First-principles data

Within r2SCAN+rVV10, Ag2SnTe3 [Cc, No. 9] is found to have a density of 6.04 g cm⁻³, an energy relative to competing phases of 39 meV atom⁻¹ and a cohesive energy of 3.01 eV per atom.
Within r2SCAN+U+rVV10, Ag2Mn3Cl8 [C2/m, No. 12] is found to have a density of 3.74 g cm⁻³ and an energy relative to competing phases of 36 meV atom⁻¹.
Mn3PtBe [R3m, No. 160] was studied in DFT (r2SCAN), where its mean atomic volume equals 13.1 A^3/atom.
KAgO2 [Cmcm] was studied in DFT (LDA), where its mean atomic volume equals 17.2 A^3/atom.
Na3Cu2Te3 [C2/m, No. 12] was studied in r2SCAN+rVV10, where its density equals 5.03 g cm⁻³, its energy relative to competing phases equals 48 meV atom⁻¹ and its cohesive energy equals 3.02 eV per atom.
Within DFT (r2SCAN), Cs4O(CO3) [Cmc2_1, No. 36] is found to have a formation energy from the elements of -1.58 eV per atom.
ZrNF [R-3m, No. 166] was studied in DFT (r2SCAN), where its magnetization M equals 0.00 μ_B/atom.
Within DFT-PBE, ScTi3H6 [R-3m, No. 166] is found to have a theoretical E_gap of 0.00 eV.
LiVO2F2 [I4_1md, No. 109] was studied in r2SCAN+rVV10, where its mean atomic volume equals 9.8 A^3/atom.
Within DFT-PBE, CrV3N4 [P-6m2, No. 187] (spin polarisation off) is found to have a theoretical E_gap of 0.00 eV.
Within DFT (r2SCAN), Y2C2Te [C2/m, No. 12] is found to have a mean atomic volume of 19.9 A^3/atom.
Within DFT (r2SCAN), Cs2Cr7O16 [P-42m, No. 111] is found to have an energy relative to competing phases of 45 meV atom⁻¹.
Ca2Mn3O8 [R-3m, No. 166] was studied in DFT (r2SCAN), where its density equals 4.12 g cm⁻³, its energy relative to competing phases equals 38 meV atom⁻¹ and its cohesive energy equals 5.30 eV per atom.
Within DFT (r2SCAN), CsTlO2 [R-3m, No. 166] is found to have a density of 8.37 g cm⁻³, an energy relative to competing phases of 26 meV atom⁻¹ and a cohesive energy of 3.16 eV per atom.
Within hybrid DFT (HSE06), PON [R32, No. 155] is found to have a theoretical lowest direct bandgap of 7.02 eV.
MgNi4O5 [R-3m, No. 166] was studied in r2SCAN+U, where its density equals 6.14 g cm⁻³ and its energy relative to competing phases equals 10 meV atom⁻¹.
Experiment gives Fe3BO6 (Pnma) a volume of 9.60 Å³/atom (diffraction). Within hybrid DFT (HSE06), norbergite-type Fe3BO6 is found to have a mean atomic volume of 9.5 A^3/atom.
As measured, Rb2NaBiF6 (Fm-3m) has a volume of 18.24 Å³/atom (diffraction). Rb2NaBiF6 [Fm-3m] was studied in DFT-PBE, where its mean atomic volume equals 19.4 A^3/atom.
Within DFT (r2SCAN), HfTaAs [Pnma, No. 62] is found to have a modulus of elasticity in shear of 94 GPa and an E of 240 GPa.
Cu4NbS4Cl [C2, No. 5] was studied in r2SCAN+rVV10, where its mean atomic volume equals 19.6 A^3/atom.
NaCo3O6 [Cm, No. 8] was studied in DFT-PBEsol (remark: the magnetic order is undecided), where its magnetization M equals 0.00 μ_B/atom.
AcMn2Ge2 [I4/mmm, No. 139] was studied in DFT (r2SCAN), where its mean atomic volume equals 21.0 A^3/atom.
Li2FeO4 [I-4] was studied in DFT-PBE, where its formation energy from the elements equals -1.46 eV per atom.
Mg2Ni3Sn [P6_3/mmc, No. 194] was studied in DFT (r2SCAN), where its theoretical E_gap equals 0.00 eV.